When GaB3P4 [Cm, no. 8] is calculated with r²SCAN, the harmonic mean of the directional hole effective masses is 0.322 m_e, the G_VRH is 119.0 GPa, the modulus of elasticity (Hill average) is 277.0 GPa, the highest Γ-point phonon frequency of the simulation cell is 748.5 cm⁻¹, the energy relative to the composition-weighted average of BP and GaP in their P63mc forms is 217.4 meV atom⁻¹ and the Poisson's ratio (Hill) is 0.164. We ran GGA-PBEsol on smithsonite (ZnCO3) (at 4.5 GPa) and found that its lowest zone-center optical phonon frequency (negative if imaginary) is 147.4 cm⁻¹, its lattice thermal conductivity at 300 K, averaged over x, y and z is 7.075 W/(m K), its κ_L (⊥ c, 300 K) is 6.893 W/(m K), its lattice thermal conductivity in the c direction at 300 K is 7.440 W/(m K) and its mean κ_lat of the monoisotopic crystal at T = 300 K is 7.204 W/(m K). In experiments on ZnCO3 (R-3c), the thermal conductivity is 3.47 W/(m K) (polycrystal, 308 K, Birch-type apparatus on machined disks). In experiments on ZnCO3 (R-3c) at ambient pressure, the thermal conductivity is 3.43 W/(m K) (polycrystal, 97% dense, 308 K, steady state). In experiments on ZnCO3 (smithsonite, R-3c) at ambient pressure, the thermal conductivity is 2.56 W/(m K) (298 K).